| compound | symmetry | system | functional | remark | result | experimental value |
|---|---|---|---|---|---|---|
| Pt3PdTi4 | Fmm2 | - | PET-OMAD-S (machine-learned potential) | - | E_form -0.86 eV atom⁻¹ | - |
| Nb2TaTi3Ge4 | Amm2 | - | r2SCAN | - | avg. distance from Nb to its 4 NNs 2.666 angstrom | - |
| Al2PN | Cm | point defect O_P (site 1 of 2), 1/9 substitution | LDA | doubtful | net spin magnetic moment per cell 0.278 Bohr magnetons; largest atomic spin magnetic moment 0.153 Bohr magnetons | - |
| GaWSrO5 | C2/c | vanadium replacing W, 1/4 substitution | r2SCAN | - | lattice parameter a 6.819 angstrom; b-axis length 9.130 angstrom; c lattice constant 7.419 angstrom; ⟨d_NN⟩ (dopant site, 6-fold coordination) 1.993 angstrom; volume change per atom -1.417 % | - |
| Cu3K2Ge5O14 | P-1 | point defect Ga_Ge (site 3 of 3), 1/5 substitution | HSE06 | - | calculated E_LUMO − E_HOMO 1.221 eV; net spin magnetic moment per cell 2 Bohr magnetons; largest atomic spin magnetic moment 0.749 Bohr magnetons | - |
| SnLa4Se3 | I4/mmm | point defect Sb_Sn, 1/4 substitution | r2SCAN | - | lattice parameter a 6.247 angstrom; c lattice constant 12.48 angstrom; ⟨d_NN⟩ (dopant site, 6-fold coordination) 3.152 angstrom; volume change per atom -0.113 % | - |
| SnCdKCs | Amm2 | point defect K_Cs⁰, 32-atom supercell | PBEsol | - | calculated E_LUMO − E_HOMO 0.146 eV | - |
| Ga4HgAs4S | R3m | - | PBEsol | - | modulus of rigidity (Hill average) 36.99 GPa; E_Hill 93.78 GPa; elastic stiffness constant C11 120.4 GPa; elastic stiffness constant C12 40.01 GPa; elastic stiffness constant C13 36.40 GPa | - |
| VNbTi | P4/nmm | - | PBEsol | - | electronic density of states near the Fermi level (within about 0.2 eV) 1.512 states/eV per atom; modulus of rigidity (Hill average) 32.74 GPa; E_Hill 91.64 GPa; elastic stiffness constant C11 222.4 GPa; elastic stiffness constant C12 114.0 GPa; elastic stiffness constant C13 121.8 GPa | VNbTi (alloy, Im-3m): shear modulus 35.8 GPa (Hill average of constants from in-situ neutron diffraction), Young's modulus 97.4 GPa (Hill average of constants from in-situ neutron diffraction) |
| RhRu4 | P-3m1 | (10-10)-oriented surface, d_slab = 9.3 Å | r2SCAN | - | average nearest-neighbor distance ⟨d_NN⟩ 2.598 angstrom; height difference between the highest and lowest nuclei in the film 7.568 angstrom; closest atom–atom distance 2.571 angstrom | - |
| SnSrSeTe | Pmm2 | point defect La_Sr, 1/8 substitution | r2SCAN | - | calculated maximum gap around the Fermi energy 0.670 eV; calculated E_LUMO − E_HOMO 0.000 eV | - |
| TlLi2Cl3 | - | thin film exposing the (010) face, thickness ≈ 8 Å, indices referred to the ordered cell, Cs substituted for the outermost Tl | HSE06 | - | ionisation energy 6.42 eV | - |
| Al2BaS4 | I422 | - | PBEsol | doubtful | conduction-band effective mass 0.62 m_e | - |
| Y3NiIn5 | - | (10-10) film, about 13 Å thick (on the ordered crystal's own axes) | TASK | doubtful: the run may have ended in a false, metastable or unconverged electronic or spin state | workfunction 3.37 eV | - |
| Mn2Ge | P63/mmc | (10-10)-oriented surface, d_slab = 3.6 Å | PBEsol | - | surface energy γ 1.95 J/m^2 | - |
| Fe4VTi3 | P4/mmm | (110)-oriented surface, d_slab = 10.2 Å | PBEsol | - | workfunction 4.56 eV | - |